Formula, Space group, observed, Theory, Result
Hf2WC3, R-3m, -, r²SCAN, shear modulus 188 GPa; Young's modulus 464 GPa
Ga3N2O2F11, P-1, -, r2SCAN+rVV10, shear modulus 28 GPa; Young's modulus 70 GPa
Li2LaScCd2Sb4, P-3m1, -, GGA-PBEsol, shear modulus 26 GPa; Young's modulus 67 GPa
Ca3YB8O15N, P63, -, r²SCAN, shear modulus 96 GPa; Young's modulus 243 GPa
SrCu4As3, P4/mmm, -, r²SCAN, shear modulus 22 GPa; Young's modulus 61 GPa
ScHfZnGa3Al10, P4mm, -, GGA-PBEsol, shear modulus 47 GPa; Young's modulus 121 GPa
Ca4LaBiTa2O12, P21, -, r²SCAN, shear modulus 65 GPa
NiMn4O5, I4/m, -, r2SCAN+U, shear modulus 73 GPa; Young's modulus 192 GPa
Mg(OH)Br, P-3m1, -, r2SCAN+rVV10, shear modulus 19 GPa; Young's modulus 48 GPa
TlAlTiSiO6, I41/a, -, r2SCAN+U, shear modulus 18 GPa; Young's modulus 45 GPa
CsErO2, Pbca, -, r2SCAN+rVV10, shear modulus 17 GPa; Young's modulus 45 GPa
YI3, R-3c, -, r²SCAN, shear modulus 12 GPa; Young's modulus 29 GPa
wurtzite InSb, -, "InSb (F-43m): shear modulus = 22.1 GPa (isotropic average of measured elastic constants); InSb (zincblende, F-43m): Young's modulus = 61.9 GPa (isotropic polycrystal average)", r2SCAN+rVV10, shear modulus 22 GPa; Young's modulus 57 GPa
Zr2CoNiGeSb, P21/m, -, r²SCAN, shear modulus 69 GPa; Young's modulus 179 GPa
NaCl-type RaSe, -, -, r²SCAN, shear modulus 20 GPa; Young's modulus 51 GPa
Ag2TaNbO6, R3, -, r2SCAN+rVV10, shear modulus 46 GPa; Young's modulus 127 GPa
Sc5Ta2B12, Immm, -, r²SCAN, shear modulus 216 GPa; Young's modulus 489 GPa
LuMgHf2N4, Imma, -, GGA-PBEsol, shear modulus 164 GPa; Young's modulus 393 GPa
YAg2Zn2GaTe2O12, I41/acd, -, r²SCAN, shear modulus 49 GPa; Young's modulus 129 GPa
ScFeCo4Ga2, I41/amd, -, GGA-PBEsol, shear modulus 74 GPa; Young's modulus 196 GPa
AgAuSb2Te4, C2/c, -, r²SCAN, shear modulus 11 GPa; Young's modulus 27 GPa
Rb2Mo3O10, C2/c, -, r²SCAN, shear modulus 10 GPa; Young's modulus 25 GPa
W6Fe7, R-3m, -, r²SCAN, shear modulus 112 GPa; Young's modulus 286 GPa
KHfSb, P4/nmm, -, r²SCAN, shear modulus 15 GPa; Young's modulus 38 GPa
YTiRuO6, P21/c, -, r²SCAN, shear modulus 98 GPa; Young's modulus 250 GPa
LaRuSn3, Pm-3n, -, r²SCAN, shear modulus 37 GPa; Young's modulus 98 GPa
PdCu3, I4/mmm, -, r²SCAN, shear modulus 55 GPa; Young's modulus 149 GPa
Sr21La6O26, P1, -, r²SCAN, shear modulus 58 GPa; Young's modulus 144 GPa
LuW3C, P4/mmm, -, r²SCAN, shear modulus 122 GPa; Young's modulus 314 GPa
LiLuTi2O6, Pnma, -, r²SCAN, shear modulus 87 GPa; Young's modulus 227 GPa
Tm4B6O15, C2/c, -, r²SCAN, shear modulus 90 GPa; Young's modulus 230 GPa
Fe2OsBe2Si3, P4/mmm, -, r²SCAN, shear modulus 176 GPa; Young's modulus 414 GPa